1. Fr2WOCl5 [I4mm, No. 107], biaxially strained by +1% in the (001) plane: SG4 (remark: doubtful: the average over energy may be far from the value at the Fermi level itself, and can even change the other way) density of states within about 0.2 eV of the Fermi level 0.522 states/eV per atom
2. ordered Ta0.5Nb0.5As0.5P0.5 [Pmm2, No. 25]: HSE06 lowest optical phonon at the zone centre (negative if imaginary) 74.08 cm⁻¹
3. CsRbLi2Cl4 [Amm2]: PBEsol volume 27 Å³/atom
4. BaMnGa2Ge [P4/mmm, No. 123], biaxially strained by +1.2% in the (100) plane: revTPSS density of states within about 0.2 eV of the Fermi level 0.432 states/eV per atom
5. Rh2Cu3 [R-3m, No. 166]: PBEsol transverse speed of sound in a polycrystal 2.687 km/s, elastic Debye temperature 379.6 K
6. SnBi4S7 [P-3m1], -1.2% uniaxial strain along [11-20]: rVV10 energy relative to the unstrained cell 0.817 meV/atom, uniaxial stress, positive in tension -0.823 GPa
7. InTaO4 [C2/m, No. 12], +0.75% [010] uniaxial strain: PBEsol volume 14 Å³/atom; vs experiment: unstrained InTaO4 (P2/c): volume 11.98 Å³/atom (diffraction)
8. CsIF [I4/mmm, No. 139], fixed CsBrF cell: HSE06 calculated band gap 3.4 eV
9. ordered Pt5Si0.5Ge0.5 [P-1, No. 2]: HSE06 energy of formation -0.3 eV/atom
10. Zn2HfO4 [Imma, No. 74]: r2SCAN+rVV10 hole mass (harmonic mean over directions) 1.448 m_e
11. Ga3AsSb2 [Pmm2, No. 25]: HSE06 calculated smallest direct gap 0.633 eV
12. ZrPd2O6 [P-31m, No. 162]: r2SCAN lowest optical phonon at the zone centre (negative if imaginary) 196.7 cm⁻¹, mean electronic relative permittivity 8.739, long-wavelength refractive index (mean over directions) 2.956
13. ordered MoAs0.4P0.6 [P-6m2, No. 187]: r2SCAN+SOC volume 15 Å³/atom
14. AgTi4 [I4/mmm], +1.5% shear strain between [100] and [001]: PET-OMat-S (machine-learned potential) energy relative to the unstrained cell 0.764 meV/atom, shear stress 0.944 GPa
15. MgIn2SnO6 [R3, No. 146], -0.5% [1-100] uniaxial strain: r2SCAN static permittivity 11
16. AuBr3 [P-1], at 4.5 GPa: HSE06+D3 lowest optical phonon at the zone centre (negative if imaginary) 50.65 cm⁻¹
17. Ag2GaBSSe3 [P1, No. 1], biaxially strained by -1% in the (001) plane: PBEsol volume 20 Å³/atom
18. WN2 [P-6m2], +1.2% biaxial strain in the (10-10) plane: PBEsol (remark: without LO-TO splitting) top optical phonon 1031 cm-1
19. ordered SbAsTe0.5Se2.5 [Cm, No. 8]: HSE06+D3(BJ) calculated band gap 0.6 eV
20. SrRhGe2Si [I4mm, No. 107]: LDA energy of formation -0.7 eV/atom
21. YAgGe [P6_3mc, No. 186]: PBEsol energy of formation -0.7 eV/atom
22. Mg2SnGeP4 [I-4]: PBEsol (remark: doubtful) mean electron mass 0.21 m_e
23. TiInSn [Cmcm, No. 63]: vdW-DF-C09 (remark: doubtful: it includes the strain energy of another functional's geometry) energy of formation -0.2 eV/atom
24. ordered MgSe0.25Te0.75 [R3m, No. 160], biaxially strained by -2.4% in the (0001) plane: PBEsol lowest optical phonon at the zone centre (negative if imaginary) 26.11 cm⁻¹, mean electronic relative permittivity 5.498, long-wavelength refractive index (mean over directions) 2.345, birefringence (extraordinary less ordinary index) 0.008